First-principles data

Crystal  Space group  Case  experimental value  Functional  Result
beta-BiTaO₄  -  temperature: 300  -  HSE06 hybrid DFT  lattice part of the thermal conductivity parallel to c at room temperature (Boltzmann transport theory, HSE06 hybrid DFT) 2.19 W m-1 K-1
Mg2CdTe3  Cmc21  temperature: 300  -  HSE06 hybrid DFT  lattice part of the thermal conductivity parallel to c at room temperature (Boltzmann transport theory, HSE06 hybrid DFT) 5.82 W m-1 K-1
Ag2CuSbS4  I-42m  temperature: 300  -  HSE06 hybrid DFT  lattice part of the thermal conductivity parallel to c at room temperature (Boltzmann transport theory, HSE06 hybrid DFT) 0.95 W m-1 K-1
CeTh₃O₈  R-3m  temperature: 300  -  HSE06 hybrid DFT  lattice part of the thermal conductivity parallel to c at room temperature (Boltzmann transport theory, HSE06 hybrid DFT) 8.93 W m-1 K-1
Cs₂ZnZrSe₄  Fddd  temperature: 300  -  HSE06 hybrid DFT  lattice part of the thermal conductivity parallel to c at room temperature (Boltzmann transport theory, HSE06 hybrid DFT) 0.16 W m-1 K-1
BaSrO₂  R-3m  temperature: 300  -  HSE06 hybrid DFT  lattice part of the thermal conductivity parallel to c at room temperature (Boltzmann transport theory, HSE06 hybrid DFT) 3.60 W m-1 K-1
InAl₃P₄  P-43m  temperature: 300, grain: 2  -  HSE06 hybrid DFT  lattice part of the thermal conductivity parallel to c at room temperature (Boltzmann transport theory, HSE06 hybrid DFT) 36.27 W m-1 K-1
MgGeAs2  I-42d  temperature: 300  -  HSE06 hybrid DFT  lattice part of the thermal conductivity parallel to c at room temperature (Boltzmann transport theory, HSE06 hybrid DFT) 17.12 W m-1 K-1
Cd3BeSe4  I-42m  temperature: 300  -  HSE06 hybrid DFT  lattice part of the thermal conductivity parallel to c at room temperature (Boltzmann transport theory, HSE06 hybrid DFT) 5.29 W m-1 K-1; HSE06 isotope effect P = κ_pure/κ_nat − 1 on the lattice thermal conductivity at room temperature 2.68 %
ZnIn₂Se₄  P-3m1  temperature: 300  -  HSE06+D3  lattice part of the thermal conductivity parallel to c at room temperature (Boltzmann transport theory, HSE06 hybrid DFT) 0.96 W m-1 K-1
chalcopyrite CuBSe₂  I-42d  temperature: 300  -  HSE06 hybrid DFT  lattice part of the thermal conductivity parallel to c at room temperature (Boltzmann transport theory, HSE06 hybrid DFT) 6.98 W m-1 K-1
Lu₂Hf₂O₇  C2/m  temperature: 300  -  HSE06 hybrid DFT  lattice part of the thermal conductivity parallel to c at room temperature (Boltzmann transport theory, HSE06 hybrid DFT) 5.33 W m-1 K-1
BaY₂O₄  Pnma  temperature: 300  thermal conductivity 3.9 W/(m K) (polycrystal, 88% dense, 298 K, laser flash with Neumann-Kopp heat capacity)  HSE06 hybrid DFT  lattice part of the thermal conductivity parallel to c at room temperature (Boltzmann transport theory, HSE06 hybrid DFT) 3.09 W m-1 K-1
CuSbS2  Pnma  temperature: 300  thermal conductivity 1.5 W/(m K) (300 K)  HSE06+D3  lattice part of the thermal conductivity parallel to c at room temperature (Boltzmann transport theory, HSE06 hybrid DFT) 2.62 W m-1 K-1
In2AlAsSe3  Cm  temperature: 300  -  HSE06 hybrid DFT  lattice part of the thermal conductivity parallel to c at room temperature (Boltzmann transport theory, HSE06 hybrid DFT) 3.92 W m-1 K-1
Y₃GaO₆  Cmc2₁  temperature: 300  -  HSE06 hybrid DFT  lattice part of the thermal conductivity parallel to c at room temperature (Boltzmann transport theory, HSE06 hybrid DFT) 6.22 W m-1 K-1
AgGaTe₂  I-42d  temperature: 300  thermal conductivity 1 W/(m K) (chalcopyrite, 300 K)  HSE06 hybrid DFT  lattice part of the thermal conductivity parallel to c at room temperature (Boltzmann transport theory, HSE06 hybrid DFT) 2.06 W m-1 K-1
Al₄CO₄  Cmc2₁  temperature: 300, grain: 2000  -  HSE06 hybrid DFT  lattice part of the thermal conductivity parallel to c at room temperature (Boltzmann transport theory, HSE06 hybrid DFT) 47.07 W m-1 K-1
ZrGeTe₄  Cmc2₁  temperature: 300  -  HSE06+D3  lattice part of the thermal conductivity parallel to c at room temperature (Boltzmann transport theory, HSE06 hybrid DFT) 3.17 W m-1 K-1
Zn₂SeS  P3m1  temperature: 300  -  HSE06 hybrid DFT  lattice part of the thermal conductivity parallel to c at room temperature (Boltzmann transport theory, HSE06 hybrid DFT) 16.56 W m-1 K-1
BaSb₂O₆  P-31m  temperature: 300  -  HSE06 hybrid DFT  lattice part of the thermal conductivity parallel to c at room temperature (Boltzmann transport theory, HSE06 hybrid DFT) 3.77 W m-1 K-1
Ag₂GaAlS₄  I-4  temperature: 300  -  HSE06 hybrid DFT  lattice part of the thermal conductivity parallel to c at room temperature (Boltzmann transport theory, HSE06 hybrid DFT) 1.15 W m-1 K-1
ZnIn₂SnO₆  R3  temperature: 300  -  HSE06 hybrid DFT  lattice part of the thermal conductivity parallel to c at room temperature (Boltzmann transport theory, HSE06 hybrid DFT) 5.90 W m-1 K-1
CaCd2O3  Cmcm  temperature: 300  -  HSE06 hybrid DFT  lattice part of the thermal conductivity parallel to c at room temperature (Boltzmann transport theory, HSE06 hybrid DFT) 17.52 W m-1 K-1